[GGA-PBE] tetragonal lead(II) titanate in P4mm (remark: without LO-TO splitting): highest Γ-point phonon frequency = 750 cm^-1; vs experimental value: highest zone-centre phonon = 626.8 cm⁻¹ (tetragonal perovskite, ceramic, 300 K, unpolarised Raman)
[rVV10] B3N2P in P6_3/mmc (remark: without LO-TO splitting): highest Γ-point phonon frequency = 1519 cm^-1